DFT results

NbWMo2S8 in Pmm2, -3% uniaxial strain along [010], other dimensions held / r2SCAN meta-GGA / density of states N(E) averaged over approximately EF ± 0.4 eV: 0.226 states/eV per atom
GeSi3O8 in Immm, +2.25% shear strain between [010] and [100] / PBE0@PBE / theoretical minimum direct band gap: 6.660 eV
Cl6 Cu1 K3 Na1 in R-3m / r2SCAN meta-GGA / volume per atom: 28 A^3/atom
Al2 La1 Lu1 O6 in P4/mmm / SevenNet-l3i5+D3(BJ) (machine-learned potential) / lowest zone-center optical phonon frequency (negative if imaginary): -109.8 1/cm
As2 Ga3 P1 in P63mc, (10-10) in-plane biaxial strain of +0.8% / GFN1-xTB (tight binding) / volume per atom: 24 A^3/atom
KLiSO in P3m1 / SevenNet-0 (machine-learned potential) / lowest zone-center optical phonon frequency (negative if imaginary): -45.04 1/cm
Co2Cu3Al2 in R3m / DFT (PBE) / net spin moment: 0.4 μB/atom
As3 Br3 P2 Ti2 in Cm, using the Ti2P2As3I3 cell parameters / PBE+D3(BJ) / ⟨dNN⟩: 2.396 angstrom / mean radius of the first coordination shell around the bromine site: 2.889 angstrom
Co1 La2 O6 Ti1 in Fm-3m / PBEsol+U / density of states N(E) averaged over approximately EF ± 0.2 eV: 0.467 states/eV per atom / spin polarisation in the vicinity of the Fermi level: -100 % / maximum local spin moment: 2.701 Bohr magnetons [experimental value: Co1 La2 O6 Ti1 (P21/c): ordered moment = 2.88 μB (for Co, 1.5 K, neutron powder diffraction)]
La1 Tb1 Te6, atomically thin sheet, both in-plane lattice constants changed by +1.6% / r2SCAN meta-GGA / density of states N(E) averaged over approximately EF ± 0.2 eV: 0.254 states/eV per atom / spin polarisation in the vicinity of the Fermi level: -7.61 % / maximum local spin moment: 5.967 Bohr magnetons
Co1 Ga8 Pr3 Sn2 in Pmmm / DFT (PBE) / volume per atom: 22 A^3/atom
ordered In0.5Al0.5N in P3m1, +2.25% uniaxial strain parallel to [1-100] / PBE+D3(BJ) / volume per atom: 13 A^3/atom
Al1 H1 O2 in Pmmn / PBEsol+D3(BJ) / theoretical electronic band gap: 5.3 eV
Mo1 S3 Se1 Ta1 in P3m1 / r2SCAN meta-GGA / density of states N(E) averaged over approximately EF ± 0.2 eV: 0.406 states/eV per atom
Ba1 O2 S1 Ti1 in P4/mmm / MACE-MPA-0+D3(BJ) (machine-learned potential) / modulus of rigidity (Hill average): 67.46 GPa / Hill Young's modulus EH: 170.8 GPa / elastic constant C11: 208.4 GPa / elastic constant C12: 138.7 GPa / elastic constant C13: 49.83 GPa / elastic constant C33: 212.8 GPa
ZrSi4Ge5 in I-4m2 / SevenNet-0 (machine-learned potential) / enthalpy of formation: 0.1 eV atom⁻¹
Al3 Ga1 In2 N6 in Cm, (001) in-plane biaxial strain of +0.75% / HSE06@PBE / theoretical minimum direct band gap: 2.524 eV
C6 Hf1 Si5 in P3m1 / optB88-vdW / me*: 0.47 m0
Re3S5Se, sheet / DFT (PBE) (remark: doubtful) / electron work function: 4.0 eV
ordered Sc0.8In0.2N in C2/m / DFT (PBE) (remark: doubtful: it includes the strain energy of another functional's geometry) / enthalpy of formation: -1.5 eV atom⁻¹
Ca2 O6 Ta1 Zr1 in P4/mmm / r2SCAN meta-GGA / volume per atom: 13 A^3/atom
trigonal Te in P3221, -2.25% biaxial strain in the (0001) plane, other dimensions held / PBE+D3(BJ) / lowest zone-center optical phonon frequency (negative if imaginary): 80.64 1/cm
Bi3 Ga1 In3 Sb1 in Pmm2, -0.5% uniaxial strain parallel to [100] / DFT (PBEsol) (remark: doubtful) / density of states N(E) averaged over approximately EF ± 0.2 eV: 0.298 states/eV per atom
Hf1 S1 Se1 in C2/m, [010]–[100] shear strain: +2.4% / rev-vdW-DF2 / lowest zone-center optical phonon frequency (negative if imaginary): 56.13 1/cm
PtSb2 in Pa-3, on the lattice of PtBi2 / PET-MAD-S 1.6 (machine-learned potential) / lowest zone-center optical phonon frequency (negative if imaginary): 70.48 1/cm
Al1 As6 Ga4 In1 in R3, using the InGa4AlP6 cell parameters / r2SCAN+D4 / theoretical electronic band gap: 1.4 eV
Al1 Ga1 In1 P3 in P3m1 / GFN1-xTB (tight binding) / volume per atom: 23 A^3/atom
Al3 As2 P3 Sb1 Tl3 in P31m, under 8 GPa pressure / DFT (PBEsol) / volume per atom: 23 A^3/atom
ordered Sc0.5Al0.5N in P4/mmm, -1% uniaxial strain parallel to [100] / DFT (PBEsol) (remark: without LO-TO splitting) / top zone-centre optical mode: 630 1/cm
BaSrTi2O6 in R3m / MACE-MPA-0 (machine-learned potential) / enthalpy of formation: -3.3 eV atom⁻¹
Bi1 Li1 in P4/mmm / DFT (PBEsol) / density of states N(E) averaged over approximately EF ± 0.2 eV: 0.322 states/eV per atom / average Fermi velocity: 13.14 10⁵ m/s / free-carrier plasma energy averaged over all directions: 8.602 eV / intraband plasma frequency ωp (E ∥ ab): 9.647 eV / ωp ∥ c: 5.987 eV / mean ρ0 × λ over crystal directions: 9.744 10⁻¹⁶ Ω m²
ordered W0.5Mo0.5Se2 in P-6m2 / PBE+D3(BJ) / enthalpy of formation: -0.6 eV atom⁻¹